Computed values

We ran PBE on PdNi3 (space group Cmmm) (-1% uniaxial strain along [001]) and found that its volume is 12.1 Å³/atom.

We ran PBE+U on Na3Gd3WSi4 (space group P3m1) and found that its volume is 23.2 Å³/atom.

We ran PET-OMat-S (machine-learned potential) on NiSnNb2O8 (space group C2/m) (+1% biaxial strain in the (001) plane) and found that its volume is 14.4 Å³/atom.

We ran PBEsol on Cs2NaFeF6 (space group Fm-3m) (-1.5% biaxial strain in the (001) plane) and found that its volume is 16.2 Å³/atom. Measurements on unstrained Cs2NaFeF6 (Fm-3m) find a volume of 16.68 Å³/atom (diffraction).

When WCl2Br2 (space group Cm) (at 3 GPa) is calculated with PET-MAD-S 1.6+D3(BJ) (machine-learned potential), the volume is 22.6 Å³/atom.

We ran PBEsol on InAg7Se4 (space group C2/m) and found that its volume is 22.7 Å³/atom.

When La2NCl3 (space group Ibam) (-0.5% biaxial strain in the (001) plane) is calculated with PBEsol, the volume is 23.4 Å³/atom.

When GaAlO3 (space group R-3) is calculated with PBE, the volume is 9.4 Å³/atom.

We ran PBE on ordered In0.5Ga0.25Al0.25N (space group Cm) and found that its volume is 13.5 Å³/atom.

When AgCuSn2 (space group Pnnm) is calculated with WC, the volume is 20.9 Å³/atom.

When SnHgSeTe (space group Pmm2) (-1% uniaxial strain along [001]) is calculated with r²SCAN, the volume is 29.0 Å³/atom.

When ordered PtGe0.5Si0.5 (space group Pmc2_1) (-1% biaxial strain in the (001) plane) is calculated with PET-OMat-S (machine-learned potential), the volume is 16.0 Å³/atom.

We ran PBE on CoFeNi2 (space group P4mm) (+1% uniaxial strain along [001]) and found that its volume is 11.1 Å³/atom.

We ran LDA on RuPt (space group P4/mmm) (+1.6% biaxial strain in the (001) plane) and found that its volume is 14.0 Å³/atom.

We ran SevenNet-0 (machine-learned potential) on ordered PtNiGe0.5Si1.5 (space group Pm) (+0.8% biaxial strain in the (001) plane) and found that its volume is 14.3 Å³/atom.

When ordered PbHf0.5Ti0.5O3 (space group P4mm) is calculated with SCAN, the volume is 13.3 Å³/atom.